{"formula": "Co2NiPd2", "sg": "I4mm", "xc": "PET-OMat-S (machine-learned potential)", "isotropic shear modulus μ (Hill approximation) [GPa]": 74.95, "Young's modulus (Voigt–Reuss–Hill average) [GPa]": 197.3, "single-crystal elastic constant C11 [GPa]": 305.6, "single-crystal elastic constant C12 [GPa]": 91.00, "single-crystal elastic constant C13 [GPa]": 146.9, "single-crystal elastic constant C33 [GPa]": 230.8}
{"formula": "AlC3MoNb2", "sg": "R3m", "xc": "PET-OMat-S (machine-learned potential)", "E_f [eV atom⁻¹]": -0.16}
{"formula": "C4H11NO2", "sg": "P21/c", "case": "at 3 GPa", "experiment": "C4H11NO2 (P21/c): a = 6.086 Å (single crystal, 200 K, single-crystal X-ray diffraction, on the paper's own axes)", "xc": "r²SCAN+D3(BJ)", "cell parameter a [Å]": 5.623, "b [Å]": 9.875, "cell length c [Å]": 10.23, "theoretical density [g cm⁻³]": 1.497, "average nearest-neighbor distance [Å]": 1.086, "minimum first-shell coordination distance d_min of C [Å]": 1.088}
{"formula": "Sr2AgAuBi2", "sg": "P-4m2", "case": "+2% uniaxial strain along [100]", "xc": "r²SCAN+D3(BJ)", "volume per atom [Å³/atom]": 30.1}
{"formula": "Sn6S5", "sg": "C2/m", "case": "+1.6% uniaxial strain along [001]", "xc": "r²SCAN", "DOS near E_F (about ±0.4 eV) [states/eV per atom]": 0.272, "E(ε) − E(0) [meV per atom]": 0.668, "σ_uniaxial (tensile > 0) [GPa]": 0.482}
{"formula": "PtTi", "sg": "R-3m", "experiment": "PtTi (Pm-3m): volume 16.26 Å³/atom (diffraction)", "xc": "LDA", "volume per atom [Å³/atom]": 15.0}
{"formula": "Hf4S8Te2Zr", "sg": "C2/m", "xc": "optB88-vdW", "DOS near E_F (about ±0.4 eV) [states/eV per atom]": 0.184}
{"formula": "HfPd2Se6", "sg": "C2/m", "xc": "HSE06", "remark": "doubtful: it includes the strain energy of another functional's geometry", "E_f [eV atom⁻¹]": -0.68}
{"formula": "RaCrF6", "sg": "R-3m", "xc": "r²SCAN", "E_f [eV atom⁻¹]": -3.33}
{"formula": "AlCu4In", "sg": "C2/m", "xc": "PBEsol", "Debye characteristic temperature from elastic data [K]": 339.2}
{"formula": "CoFeMn", "sg": "Pnma", "case": "[010] axis strained uniaxially by -1%", "xc": "HSE12s", "DOS near E_F (about ±0.4 eV) [states/eV per atom]": 0.587, "E(ε) − E(0) [meV per atom]": 0.937, "σ_uniaxial (tensile > 0) [GPa]": -2.997}
{"formula": "CdOZr3", "sg": "Cmcm", "xc": "r²SCAN+rVV10", "volume per atom [Å³/atom]": 18.0}
{"formula": "CrN7Ti5Zr", "sg": "R3m", "xc": "r²SCAN", "DOS near E_F (about ±0.4 eV) [states/eV per atom]": 0.363, "spin polarization near the Fermi level [%]": -5.00, "maximum local spin moment [μB]": 2.403}
{"formula": "Pd4Ag5", "sg": "Immm", "case": "-1.5% biaxial strain in the (100) plane", "xc": "r²SCAN", "cell parameter a [Å]": 2.900, "b [Å]": 8.408, "cell length c [Å]": 11.73, "theoretical density [g cm⁻³]": 11.21, "average nearest-neighbor distance [Å]": 2.781, "minimum first-shell coordination distance d_min of Ag [Å]": 2.779}
{"formula": "ReSTe", "sg": "F-43m", "case": "+3% equibiaxial strain in (111), other strain components zero", "xc": "PET-OMat-S (machine-learned potential)", "E(ε) − E(0) [meV per atom]": 20.43, "average in-plane stress (tensile positive) [GPa]": 4.737}
{"formula": "CuLaOS", "sg": "P4/nmm", "case": "at the lattice parameters of LaCuOSe", "xc": "r²SCAN", "orientationally averaged effective hole mass (harmonic average) [m_0]": 0.981}
{"formula": "MoO2", "sg": "Pbcn", "xc": "HSEsol", "theoretical energy band gap [eV]": 0.00}
{"formula": "C6H8Cl2N2Pd", "sg": "P2/c", "case": "+2% biaxial strain in the (010) plane", "xc": "rVV10", "remark": "doubtful", "orientationally averaged effective hole mass (harmonic average) [m_0]": 1.223}
{"formula": "TiTe2", "sg": "P63mc", "xc": "HSE06+D3(BJ)", "DOS near E_F (about ±0.2 eV) [states/eV per atom]": 0.287}
{"formula": "MgN2V", "sg": "R-3m", "case": "ferromagnetic configuration", "xc": "r²SCAN", "net magnetic moment μ [μ_B/atom]": 0.24}
{"formula": "NbNiTa", "sg": "P4/nmm", "case": "at the lattice parameters of TaNbPd", "xc": "r²SCAN", "reflectance at 589 nm [%]": 57.59, "refractive index at 589 nm": 3.406, "imaginary refractive index (589 nm)": 3.565, "refractive index at 193 nm": 1.035, "imaginary refractive index (193 nm)": 2.514}
{"formula": "Co2P2Y", "sg": "P4/nmm", "xc": "PBEsol", "E_f [eV atom⁻¹]": -1.13}
{"formula": "BaLaNiSbO6", "sg": "Cm", "xc": "r²SCAN", "maximum local spin moment [μB]": 1.684}
{"formula": "Cd3Se4Sn", "sg": "I4/mmm", "xc": "LDA", "remark": "doubtful: it includes the strain energy of another functional's geometry", "E_f [eV atom⁻¹]": -0.50}